We ran HSE06 on KSnP (#186) and found that its theoretical band gap is 1.5 eV. We ran r²SCAN on TaNbN2 (P-6m2) (remark: doubtful) and found that its density of states within about 0.2 eV of the Fermi level is 0.046 states/eV per atom. When TaGa3 (#139) is calculated with PBEsol, the theoretical band gap is 0.0 eV. In experiments on unstrained PbTiO3 (P4mm), the volume is 12.68 Å³/atom (298 K, diffraction). We ran PBE on tetragonal PbTiO3 (P4mm) (-2% biaxial strain in the (001) plane) (remark: doubtful: it relaxed to a cell whose proportions differ from the given one's by over 8%) and found that its volume is 14 Å³ per atom.